First-principles data

Compound, Space group, System, Theory, Remark, Result, expt.
rhombohedral AlNi, "R-3m, No. 166", -, EAM (force field), doubtful: it relaxed to a cell whose proportions differ from the given one's by over 8%, cell volume per atom 13.8 Å³/atom, AlNi (Pm-3m): volume = 11.96 Å³/atom (diffraction)
Cd2GeSiO6, R3, -, PBE, doubtful, directional harmonic mean hole mass ⟨1/m_h*⟩⁻¹ 2.352 m_e, -
cubic VRuSi, "F-43m, No. 216", -, PBEsol, -, density of states N(E) averaged over approximately E_F ± 0.2 eV 1.528 states/eV per atom; mean magnitude of the group velocity on the Fermi surface 2.246 10⁵ m/s, -
B6N5P, Cm, -, rev-vdW-DF2, -, d_min(B–first shell) 1.417 Å; longest B–neighbour distance in the first coordination sphere 1.479 Å, -
trigonal BeZnSeTe, "P3m1, No. 156", -, HSE06@PBE, -, calculated direct band gap 2.094 eV, -
gallium telluride, -, sheet, PBEsol, -, ionization energy 5.36 eV, -
rhombohedral In₂AlGaO₆, "R3, No. 146", -, PBE, -, formation enthalpy -1.94 eV per atom, -
hexagonal HfAgSn, "P-62m, No. 189", -, rSCAN, doubtful: it includes the strain energy of another functional's geometry, formation enthalpy -0.08 eV per atom, -
cinnabar mercury telluride, -, -, PET-OMAD-S (machine-learned potential), -, cell volume per atom 29.9 Å³/atom, HgTe (F-43m): volume = 33.85 Å³/atom (diffraction)
trigonal TaMoS₃Se, "P3m1, No. 156", -, r²SCAN+rVV10, -, calculated bandgap 0.00 eV, -
orthorhombic K₃TaNb₂O₉, "Cmmm, No. 65", "biaxial ε_∥ = +1.6%, (001) plane", PBEsol, -, longest Nb–neighbour distance in the first coordination sphere 2.027 Å; lattice strain perpendicular to the (001) planes -0.549 %, -
cubic germanium, "Ia-3, No. 206", "(111)-plane biaxial strain: -3%, cell clamped out of plane", rev-vdW-DF2, -, density of states N(E) averaged over approximately E_F ± 0.2 eV 0.208 states/eV per atom; total energy per atom referenced to zero strain 17.85 meV per atom; mean biaxial stress (tension positive) -4.546 GPa, -
Hf6TaB7, C2/m, -, PET-OMat-S (machine-learned potential), -, cell volume per atom 13.8 Å³/atom, -
orthorhombic Pt₅NiGe₃Si, "Amm2, No. 38", "+1.5% shear, axes [010] and [100]", PBE, -, calculated bandgap 0.00 eV, -
orthorhombic Cs₂CdSnBr₅Cl, "Amm2, No. 38", -, PBEsol, -, longest Cl–neighbour distance in the first coordination sphere 2.730 Å, -
rhombohedral Pb₂Zn₅STe₆, "R3m, No. 160", -, HSE06, "doubtful: the step to a band edge, which was taken from another method's bands, may not hold here", calculated direct band gap 0.906 eV, -